orthorhombic Ba3GeAlSn2 (Imm2), -1.5% axial strain in the [100] direction by HSE06 hybrid DFT -> density of states within about 0.2 eV of the Fermi level 0.457 states/eV per atom, energy relative to the unstrained cell 1.579 meV/atom, uniaxial stress, positive in tension -0.892 GPa
orthorhombic BAl3P2As2 (Cmm2) by MS1 -> volume 19.4 Å³ per atom
orthorhombic TiNbRu2Co2 (Imm2) by DFT-LDA -> calculated band gap 0.00 eV
Sn2Zn5S7 (R3m) by HISS -> calculated smallest direct gap 0.802 eV
trigonal MgCd3SeTe3 (P3m1) by MN15-L -> mean electron effective mass 0.14 electron masses
rhombohedral AuScO2 (R-3m) by B3LYP -> lowest optical phonon at the zone centre (negative if imaginary) 114.2 cm⁻¹
trigonal cesium hexafluoromanganate(IV) (Cs2MnF6) (P-3m1), under biaxial strain of +2% in the (0001) plane by DFT-LDA (remark: doubtful) -> hole mass (harmonic mean over directions) 8.639 m_e
tetragonal ThCuPO (P4/nmm) by GAM -> volume 15.6 Å³ per atom
orthorhombic Mn4GaAl3 (Pmmm), alternating spin-up and spin-down (010) planes by MVS -> density of states within about 0.4 eV of the Fermi level 0.458 states/eV per atom, largest spin moment on one atom 3.749 μB
n-butane (C4H10) by r²SCAN+D3(BJ) -> calculated band gap 7.58 eV
rhombohedral Mg3Hg2STe4 (R3m), +3% axial strain in the [1-100] direction by PET-OMat-S (machine-learned potential) -> volume 33.4 Å³ per atom
α-PbO2-type tin dioxide, biaxially strained by -4.5% in the (100) plane, cell otherwise fixed by SOGGA -> calculated band gap 2.07 eV [experiment: SnO2 (Pbcn): band gap = 3.74 eV (film, optical transmission)]
tetragonal YRh2InGe (P4/nmm) by r2SCAN meta-GGA -> density of states within about 0.2 eV of the Fermi level 0.523 states/eV per atom
orthorhombic SrPt2B2 (Fddd) by r2SCAN meta-GGA -> density 10.27 g/cm³, mean distance to the nearest neighbour 2.291 Å, lattice constant a 6.272 Å, lattice constant b 10.07 Å, lattice constant c 10.23 Å, mean distance from the Pt site to its 4 nearest neighbours 2.159 Å
tetragonal NbIr3Ga2 (P4/mmm), at p = 5 GPa by r²SCAN-L -> volume 14.4 Å³ per atom
tetragonal BaCaZr2O6 (P4/mmm), with the lattice vectors of BaCaTi2O6 by HSE06 hybrid DFT -> calculated smallest direct gap 5.188 eV
O1-nickel dioxide (P-3m1), +3% uniaxial deformation along [0001], cell otherwise fixed by PBEsol+DMFT -> largest lasting moment of a d shell in the paramagnet 0.000 μB, largest instantaneous moment of a d shell 1.191 μB
orthorhombic Fe3CoPt4Ni4 (Pmm2), strained +3.6% in shear between [001] and [100] by EAM (force field) -> energy relative to the unstrained cell 4.533 meV/atom, shear stress 3.368 GPa
Cu3AuSn6 (R-3m), on the lattice of Pd3AuSn6 by r²SCAN+rVV10 -> density of states within about 0.2 eV of the Fermi level 0.410 states/eV per atom
Ti3FeTe6 (R-3) by r2SCAN meta-GGA -> volume 23.6 Å³ per atom
tetragonal ScMn2Al4 (I4/mmm) by r²SCAN+rVV10 -> density of states within about 0.2 eV of the Fermi level 0.469 states/eV per atom, spin polarisation near the Fermi level -29.14 %, largest spin moment on one atom 2.958 μB
monoclinic CoTiRhSe4 (Cm) by DFT (PBEsol) -> net magnetic moment 0.06 μB per atom
cubic CsNbN2 (Fd-3m) by r2SCAN meta-GGA (remark: doubtful: two programs disagree under PBEsol) -> extinction coefficient at 589 nm 0.188
Al8P5As3 (Amm2) by DFT (PBEsol) -> longitudinal speed of sound in a polycrystal 6.924 km/s, transverse speed of sound in a polycrystal 3.866 km/s, elastic Debye temperature 462.1 K
TlSr2BiO5 (Immm) by SevenNet-l3i5 (machine-learned potential) -> formation energy -1.73 eV per atom
tetragonal Fe2TeS6 (P4_2/mnm), at p = 15 GPa by HSEsol -> net magnetic moment 0.26 μB per atom
orthorhombic Ta4Mo3Ir (Pmmm), under biaxial strain of +1.6% in the (001) plane by r2SCAN meta-GGA -> calculated band gap 0.00 eV
hexagonal niobium diselenide (NbSe2) (P6_3/mmc), under biaxial strain of -3% in the (0001) plane by v2-sregTM -> density of states within about 0.4 eV of the Fermi level 0.583 states/eV per atom
AgCuIn (P-6m2), at 6 GPa by r2SCAN meta-GGA -> lattice constant a 4.531 Å, lattice constant c 10.94 Å, density 9.773 g/cm³, mean distance to the nearest neighbour 2.626 Å, shortest distance from In to its first shell of neighbours 2.616 Å, longest distance from In to its first shell of neighbours 3.007 Å
1T-Nb2CS2 (P-3m1), at p = 1.5 GPa by r²SCAN+D3(BJ) -> change in volume -2.021 %
Sc4PAsBi2 (P2/m), -3% biaxial strain in the (010) plane by DFT-LDA -> density of states within about 0.2 eV of the Fermi level 0.253 states/eV per atom
Ti5TaPt6 (Cmmm) by EAM (force field) -> lowest optical phonon at the zone centre (negative if imaginary) 61.04 cm⁻¹